First-principles data

We ran MACE-MPA-0 (machine-learned potential) on CaZrO₂S in P4/mmm and found that its bulk modulus B is 77 GPa.
We ran PET-MAD-S 1.6 (machine-learned potential) on Hf₂ZrTiO₈ in P2 (biaxially strained by +1% in the (001) plane) and found that its elastic strain energy is 2.173 meV per atom and its average of the two in-plane principal stresses (tension taken as positive) is 2.630 GPa.
When nickel disilicide (NiSi₂) in Fm3̄m (+2.4% uniaxial deformation along [001]) is calculated with MACE-MPA-0 (machine-learned potential), the cell volume per atom is 13.5 Å³ per atom. As measured, unstrained NiSi2 (Fm-3m) has a volume of 13.17 Å³/atom (diffraction).
When OsTcO₆ in P4/mmm is calculated with DFT-LDA (remark: doubtful: it includes the strain energy of another functional's geometry), the ΔHf is -1.55 eV per atom.
When In₄Ga₄SSe₇ in P3m1 (pressurized to 8 GPa) is calculated with HSE06@PBE, the computed min. direct gap is 1.601 eV.
When Y₂MnCoPb₂ in P4̄m2 is calculated with DFT (PBEsol), the cell volume per atom is 22.2 Å³ per atom.
When YScTa₂O₈ in P2 (biaxially strained by +1.5% in the (001) plane) is calculated with DFT-LDA, the harmonic mean of the directional hole effective masses is 2.646 m0, the elastic strain energy is 3.573 meV per atom and the average of the two in-plane principal stresses (tension taken as positive) is 3.253 GPa.
We ran DFT (PBE) on TiCoGeSi₃ in C2 and found that its computed band gap is 0.00 eV.
We ran DFT (PBEsol) on SnGeO₄ in P4̄2₁m (remark: doubtful) and found that its static k value is 14.5.
When a two-dimensional crystal of NbOBrI (isotropic in-plane strain of +1.5%) is calculated with DFT (PBEsol), the mean NN distance is 2.273 Å, the vertical height h between the lowest and highest atoms is 4.148 Å, the distance from iodine to the closest atom in its first coordination shell is 2.870 Å and the largest I–ligand distance in the first coordination shell is 2.870 Å.
We ran GFN1-xTB (tight binding) on Pb₃SnTe₄ in P4/mmm and found that its bulk modulus B is 100 GPa.
We ran DFT (PBEsol) on hexagonal tungsten disilicide in P6₂22 (biaxially strained by +2% in the (112̄0) plane) and found that its elastic strain energy is 16.57 meV per atom and its average of the two in-plane principal stresses (tension taken as positive) is 9.662 GPa.
We ran AM05 on LuTaO4 in P-4m2 (remark: doubtful) and found that its CBM effective mass is 0.69 m0.
When L10 FePd in P4/mmm (at 1.5 GPa) is calculated with EAM (force field), the cell volume per atom is 13.3 Å³ per atom.
We ran DFT (PBE) on Na6CTe in Pmmm (remark: doubtful: it includes the strain energy of another functional's geometry) and found that its ΔHf is 0.21 eV per atom.
When Ge₂SbGaTe₅ in P3m1 (biaxially strained by +1.5% in the (0001) plane) is calculated with rev-vdW-DF2, the a-axis length is 4.258 Å, the lattice constant c is 16.47 Å, the crystal density is 6.259 g cm⁻³, the mean NN distance is 2.943 Å, the distance from gallium to the closest atom in its first coordination shell is 2.805 Å and the largest Ga–ligand distance in the first coordination shell is 3.102 Å.
We ran MACE-MPA-0 (machine-learned potential) on cubic perovskite AlBiO₃ in Pm3̄m and found that its bulk modulus B is 195 GPa.
We ran SCAN on Mg2ZrTiO6 in P4/mmm (at 5 GPa, started as Cmmm) and found that its enthalpy with the P4/mmm phase taken as zero is 0.000 meV per atom.
We ran PET-MAD-S 1.6 (machine-learned potential) on NbMo₃C₂N₂ in Pm (biaxially strained by -2.4% in the (010) plane) and found that its cell volume per atom is 10.3 Å³ per atom.
When W3MoSe4Te4 in Pmm2 is calculated with PBE+D3(BJ), the cell volume per atom is 22.2 Å³ per atom.
When 21R-zinc sulphide is calculated with r2SCAN meta-GGA, the computed min. direct gap is 2.554 eV. Experimentally, ZnS (β, F-43m) has a band gap of 3.6 eV (0 K).
We ran r2SCAN meta-GGA on tetrataenite (NiFe) (+1% uniaxial deformation along [001]) and found that its net spin moment is 1.75 μB/atom. In the lab, unstrained Fe0.5Ni0.5 (alloy, Fm-3m) shows a saturation moment per atom of 1.56 μB (single crystal, 300 K, disordered, volume magnetization).
We ran MACE-MPA-0 (machine-learned potential) on Si₃N₂O₃ in Cmc2₁ and found that its bulk modulus B is 234 GPa.
When W₂S₃Se in P3̄m1 is calculated with GFN1-xTB (tight binding), the computed band gap is 1.22 eV.